DFT results

- YHOSe (No. 11), -4.5% isotropic strain within the (001) plane: MACE-MPA-0+D3(BJ) (machine-learned potential) (remark: without LO-TO splitting) highest optical phonon frequency at Γ 3315 cm^-1
- 2H-SnS2 (No. 164), +1.5% [1-100]/[0001] shear strain: r2SCAN+D3(BJ) (remark: without LO-TO splitting) highest optical phonon frequency at Γ 345 cm^-1 [experiment: unstrained SnS2 (P-3m1): highest zone-centre phonon 339 cm⁻¹ (single crystal, room-temperature far-infrared reflectivity)]
- ordered Ga0.2Al0.8As (No. 119): PET-OMAD-S+D3(BJ) (machine-learned potential) (remark: without LO-TO splitting) highest optical phonon frequency at Γ 398 cm^-1
- GaGeO3 (No. 162), uniaxial strain ∥ [11-20]: -3.6%: DFT-PBEsol (remark: without LO-TO splitting) highest optical phonon frequency at Γ 783 cm^-1
- Sn2PtS3Se3 (No. 156), uniaxial [0001] strain of +2.4%, laterally clamped: r2SCAN+D3(BJ) (remark: without LO-TO splitting) highest optical phonon frequency at Γ 337 cm^-1
- Ti2VNi (P4/mmm): DFT-HSE06 (remark: without LO-TO splitting) highest optical phonon frequency at Γ 307 cm^-1
- Ge11C5 (P3m1): GFN1-xTB (tight binding) (remark: without LO-TO splitting) highest optical phonon frequency at Γ 1416 cm^-1
- HfPt2S4Se2 (P-3m1): optB86b-vdW (remark: without LO-TO splitting) highest optical phonon frequency at Γ 321 cm^-1
- Lu2OSeF2 (No. 166), +1% isotropic strain within the (11-20) plane: DFT-r2SCAN (remark: without LO-TO splitting) highest optical phonon frequency at Γ 536 cm^-1
- HfZrSi (No. 194): BEEF-vdW (remark: without LO-TO splitting) highest optical phonon frequency at Γ 314 cm^-1
- YAlN2 (P2/m): PET-MAD-S 1.6 (machine-learned potential) (remark: without LO-TO splitting) highest optical phonon frequency at Γ 767 cm^-1
- HgO2 (Pa-3), at 15 GPa: MACE-MPA-0 (machine-learned potential) (remark: without LO-TO splitting) highest optical phonon frequency at Γ 754 cm^-1
- GaBr2I (No. 194), -1.5% isotropic strain within the (11-20) plane: DFT-r2SCAN (remark: without LO-TO splitting) highest optical phonon frequency at Γ 201 cm^-1
- Hg3ZnSeTe3 (Pmm2), +2.4% biaxial strain in the (001) plane, other dimensions held: Stillinger-Weber (force field) (remark: without LO-TO splitting) highest optical phonon frequency at Γ 248 cm^-1
- HfS2 (No. 14): DFT-r2SCAN (remark: without LO-TO splitting) highest optical phonon frequency at Γ 405 cm^-1 [experiment: HfS2 (1T, P-3m1): highest zone-centre phonon 337.4 cm⁻¹ (single crystal, 300 K, Raman scattering)]
- GaAl6As5Bi2 (R3m): DFT-r2SCAN (remark: without LO-TO splitting) highest optical phonon frequency at Γ 373 cm^-1
- LaLuSe3 (Pnma): DFT-r2SCAN (remark: without LO-TO splitting) highest optical phonon frequency at Γ 208 cm^-1
- NbRh5 (No. 65), biaxially strained by +2.4% in the (001) plane, cell otherwise fixed: DFT-r2SCAN (remark: without LO-TO splitting) highest optical phonon frequency at Γ 226 cm^-1
- Rb2ZrCl6 (R-3), +1.2% biaxial strain in the (11-20) plane: PET-MAD-S 1.6+D3(BJ) (machine-learned potential) (remark: without LO-TO splitting) highest optical phonon frequency at Γ 331 cm^-1
- L10 TaIr, uniaxial strain ∥ [100]: +1.5%: DFT-HSE06 (remark: without LO-TO splitting) highest optical phonon frequency at Γ 175 cm^-1
- Sr2YAgTe4 (No. 10): DFT-PBEsol (remark: without LO-TO splitting) highest optical phonon frequency at Γ 171 cm^-1
- Al3AsSb2 (No. 115): DFT-PBEsol (remark: without LO-TO splitting) highest optical phonon frequency at Γ 349 cm^-1
- NbVMn2 (No. 225): DFT (LDA) (remark: without LO-TO splitting) highest optical phonon frequency at Γ 283 cm^-1
- Sc2In2GaN5 (R-3m): DFT-PBEsol (remark: without LO-TO splitting) highest optical phonon frequency at Γ 621 cm^-1